[PET-OMAD-S (machine-learned potential)] hexagonal diamond Si in P63/mmc (remark: without LO-TO splitting): ω_max(Γ) = 500 cm^-1 [measured: highest zone-centre phonon = 516 cm⁻¹ (4-layer polytype, powder, Raman at room temperature)]
[PET-OMAD-S+D3(BJ) (machine-learned potential)] Ag2CO3 in P21/m, +1.5% biaxial strain in the (100) plane (remark: without LO-TO splitting): ω_max(Γ) = 1482 cm^-1
[MACE-MPA-0 (machine-learned potential)] rock-salt ScBi (remark: without LO-TO splitting): ω_max(Γ) = 176 cm^-1
[PBE+D3] ordered Hg0.5Mg0.5Se in #156 (remark: without LO-TO splitting): ω_max(Γ) = 281 cm^-1
[DFT (PBE)] CdNiS2 in #160 (remark: without LO-TO splitting): ω_max(Γ) = 317 cm^-1
[Tersoff (force field)] ordered Ge0.3Si0.7 in #160 (remark: without LO-TO splitting): ω_max(Γ) = 519 cm^-1 [measured: Ge0.3Si0.7 (alloy, Fd-3m): highest zone-centre phonon = 499 cm⁻¹ (film, Raman)]
[PET-OMat-S (machine-learned potential)] In3Al2As3Sb2 in #160 (remark: without LO-TO splitting): ω_max(Γ) = 341 cm^-1
[MACE-MPA-0+D3(BJ) (machine-learned potential)] BeCd2HgTe4 in #25 (remark: without LO-TO splitting): ω_max(Γ) = 452 cm^-1
[DFT (PBE)] wurtzite ZnTe, biaxially strained by +0.5% in the (0001) plane (remark: without LO-TO splitting): ω_max(Γ) = 168 cm^-1 [measured: unstrained ZnTe (zinc blende, F-43m): highest zone-centre phonon = 177 cm⁻¹ (single crystal, 300 K, off-resonance Raman)]
[DFT (PBEsol)] Mg5ZnO6 in #65, (001) plane strained biaxially by +1%, remaining dimensions unchanged (remark: without LO-TO splitting): ω_max(Γ) = 550 cm^-1
[PBE+D3(BJ)] MoSSe in #187 (remark: without LO-TO splitting): ω_max(Γ) = 456 cm^-1 [measured: MoSSe (Janus 2H-type monolayer, P3m1): highest zone-centre phonon = 441 cm⁻¹ (monolayer, 298 K, Raman)]
[rVV10] PdO8ICl in #146 (remark: without LO-TO splitting): ω_max(Γ) = 1106 cm^-1
[MACE-MPA-0 (machine-learned potential)] Pb2TiSnO6 in #87 (remark: without LO-TO splitting): ω_max(Γ) = 714 cm^-1
[PET-OMat-S (machine-learned potential)] AuSbS2 in #166 (remark: without LO-TO splitting): ω_max(Γ) = 218 cm^-1
[PET-OMat-S (machine-learned potential)] RuNiAl2 in #123, uniaxial [001] strain of +0.8% (remark: without LO-TO splitting): ω_max(Γ) = 369 cm^-1
[DFT (PBEsol)] Zn2SiO4 in #227 (remark: without LO-TO splitting): ω_max(Γ) = 804 cm^-1